Simulation summary

TiIrAgAl6 (space group #99) was studied in SCAN, where its density of states within about 0.2 eV of the Fermi energy equals 0.376 states/eV per atom.
Experiment gives unstrained Nb4N5 (I4/m) a volume of 11.28 Å³/atom (diffraction). Within r²SCAN, Nb4N5 (space group #87) (-1.6% (001) biaxial strain) is found to have a volume per atom of 11.0 Å³/atom.
Within r²SCAN, ordered Sc0.5In0.25Ga0.25N (space group #65) is found to have a Debye temperature (elastic) of 685.8 K.
ordered In0.25Al0.75As (space group #215) (uniaxial strain ∥ [001]: -0.8%) was studied in GGA-PBEsol, where its lowest zone-centre optic mode frequency (negative when imaginary) equals 65.87 cm-1, its directionally averaged lattice thermal conductivity κL at 300 K equals 22.91 W/(m K), its 300 K lattice thermal conductivity (LTC) transverse to the c axis equals 23.18 W/(m K), its c-axis phonon thermal conductivity κph at T = 300 K equals 22.35 W/(m K) and its directionally averaged lattice thermal conductivity at 300 K without isotope scattering equals 22.94 W/(m K).
ZnAlAsSe (space group #160) (-0.5% (0001) biaxial strain) was studied in PBEsol+D3, where its strain-induced change in total energy equals 0.527 meV atom⁻¹ and its direction-averaged in-plane stress σip (positive for tension) equals -0.758 GPa.
Within r²SCAN, Mg3Y2O6 (space group R3m) is found to have a lowest zone-centre optic mode frequency (negative when imaginary) of 69.01 cm-1, an average high-frequency dielectric constant of 3.317, a zero-frequency electronic refractive index (directional average) of 1.821 and an extraordinary minus ordinary refractive index of -0.044.
NbB (space group #11) was studied in HSE, where its density of states within about 0.4 eV of the Fermi energy equals 0.204 states/eV per atom.
Within BLYP, Ba3GeO5 (space group #215) is found to have a static relative permittivity of 21.4.